Simulation summary

compound  space group  system  theory  remark  result  experiment
CuBe2InS4  I-42m  (102) surface  r²SCAN  -  ionisation energy 5.21 eV  -
CuAl5Se8  F-43m  -  r²SCAN  -  net magnetization 0.00 μB/atom  -
Fe3Al8  C2/c  -  r²SCAN  -  shear elastic modulus 93 GPa; E-modulus 220 GPa  -
BiZr4Te3  P-6m2  -  r²SCAN  -  computed energy band gap 0.00 eV  -
BaLaIr4Ge4  P4/mmm  -  r²SCAN  -  surface energy γ of the lowest-energy face in its most stable termination 0.48 J m-2; work function of the most stable termination of the lowest-energy surface 2.24 eV  -
chalcopyrite-type CuInTe2  -  -  HSE06+D3  -  computed minimum direct band gap 1.21 eV; computed E_gap with SO coupling 0.96 eV; density 6.21 g cm⁻³; E_hull (compound itself excluded from the hull) -36 meV atom⁻¹  band gap 0.95 eV, density 6.1 g/cm³ (chalcopyrite)
HfZrN  P3m1  (10-12) surface  r²SCAN  -  surface energy σ 1.99 J m-2  -
(10-11) 9R-BaMnO3 surface  -  -  r2SCAN+U  with the NH3 split  E_ads (NH3, metal/metalloid ion site) -0.98 eV; relative energy of adsorption ΔEad(H2O) − ΔEad(NH3) at a surface metal or metalloid ion -0.04 eV  -